Computed values

Task: estimate the DFT-PBEsol result for ZrMoN₂ (space group P3̄m1) ((112̄0) in-plane biaxial strain of +3%).
Answer: lattice constant a 2.987 Å, lattice constant c 5.982 Å, density 7.932 g/cm³, mean distance to the nearest neighbour 2.233 Å, shortest distance from Mo to its first shell of neighbours 2.202 Å and longest distance from Mo to its first shell of neighbours 2.212 Å

Q: What does DFT-r2SCAN give for Mg₂GeSnO₆ (space group Cc) ((100) in-plane biaxial strain of +1.5%)?
A: The mean electron effective mass is 0.39 m_e.

Q: What does DFT-PBE give for NbSn3S8 (space group R-3m)?
A: The lowest optical phonon at the zone centre (negative if imaginary) is -61.13 cm⁻¹.

Q: What does DFT-PBEsol give for Pb3S2Se (space group I4/mmm) (+0.5% uniaxial strain along [001])?
A: The energy relative to the unstrained cell is 0.290 meV/atom and the uniaxial stress, positive in tension is 0.686 GPa.

Q: What does DFT-PBEsol give for YTaO₄ (space group P4̄m2) (at p = 4 GPa)?
A: The calculated smallest direct gap is 2.904 eV.
When YTaO4 (C2/c) at ambient pressure is measured, the optical gap is 5.0 eV (single crystal, absorption edge from Tauc plots of polarized transmittance).

Task: estimate the DFT-PBEsol result for B2 ScRu (space group Pm3̄m) ((111)-plane biaxial strain: +3%, cell clamped out of plane).
Answer: lowest optical phonon at the zone centre (negative if imaginary) 193.9 cm⁻¹

Task: estimate the DFT-PBEsol result for ScGaN₂ (space group R3̄m).
Answer: calculated band gap 1.3 eV

Task: estimate the DFT-PBEsol result for GeSiO4 (space group C2221) (-1% uniaxial strain along [001]).
Answer: longest distance from O to its first shell of neighbours 1.743 Å and mean transverse strain 0.031 %

Task: estimate the rSCAN result for a 2D sheet of InBr₃.
Answer: mean electron effective mass 0.68 m_e

Task: estimate the CHGNet 0.3.0+D3(BJ) (machine-learned potential) result for PbAl₂ZrO₆ (space group I4̄2m) (at p = 20 GPa).
Answer: volume 10 Å³/atom

Task: estimate the DFT-PBEsol result for WVO4 (space group Cmmm) (at 8 GPa).
Answer: calculated band gap 0.0 eV

Task: estimate the PET-MAD-S 1.6 (machine-learned potential) result for Ga₄Sb₂AsP (space group P4̄2m).
Answer: bulk modulus 58 GPa